First-principles data

We ran PBE+D3 on the (110) surface of zinc-blende AlP (F-43m) (5.8 Å film) and found that its computed smallest valence-to-conduction band gap at the same k-point is 0.506 eV. When bulk AlP (F-43m) is measured, the smallest direct gap is 3.62 eV (experimental value from Madelung's handbook).
When AlAs2Ga2Sb(11-20) surface (P3m1) (6.3 Å film) is calculated with PBE+D3(BJ), the computed smallest valence-to-conduction band gap at the same k-point is 0.403 eV.
We ran SCAN on wurtzite gallium phosphide(10-10) surface (P6_3mc) (13.4 Å film) and found that its computed smallest valence-to-conduction band gap at the same k-point is 1.795 eV. When GaP (P63mc) is measured, the band gap is 2.19 eV (nanostructure, film, 10 K, photoluminescence excitation).
When AlGa2N3 (Imm2) is calculated with HSE06@PBE, the computed smallest valence-to-conduction band gap at the same k-point is 3.779 eV. In the lab, AlGa2N3 (alloy, P63mc) shows a band gap of 4.09 eV (film, photoluminescence peak).
We ran DFT-PBE on the (111) facet of Ge (germanium) (13.1 Å film, hydrogen-capped) and found that its computed smallest valence-to-conduction band gap at the same k-point is 0.458 eV.
We ran hybrid DFT (HSE06) on a sheet of BN (boron nitride) (P-6m2) (3 layers) and found that its computed smallest valence-to-conduction band gap at the same k-point is 5.930 eV. When BN (hexagonal (h-BN), P63/mmc) is measured, the smallest direct gap is 6.45 eV (film, doped, 300 K, photocurrent excitation spectroscopy).
When CuNaSe(100) surface (P4/nmm) (4.0 Å film) is calculated with DFT-PBEsol (remark: doubtful: the gap is so narrow that the bands may be crossed or inverted), the computed smallest valence-to-conduction band gap at the same k-point is 0.016 eV.
When beta-silicon nitride is calculated with AM05, the computed smallest valence-to-conduction band gap at the same k-point is 4.282 eV. As measured, Si3N4 (γ, spinel, Fd-3m) has a band gap of 5.05 eV.
When stishovite (silica) (P4_2/mnm) is calculated with r2SCAN+rVV10, the computed smallest valence-to-conduction band gap at the same k-point is 6.461 eV. Experimentally, it has an optical gap of 8.75 eV (single crystal, 290 K, optical absorption threshold).
When β-gallium oxide(001) surface (16.9 Å film) is calculated with DFT-PBEsol, the computed smallest valence-to-conduction band gap at the same k-point is 1.119 eV. Experimentally, bulk Ga2O3 (β, monoclinic, C2/m) has a smallest direct gap of 4.76 eV.
We ran GLLB-SC on CaZn3O4 (Amm2) and found that its computed smallest valence-to-conduction band gap at the same k-point is 3.146 eV.
When HgSe2Zn (P3m1) is calculated with hybrid DFT (HSE06), the computed smallest valence-to-conduction band gap at the same k-point is 0.827 eV.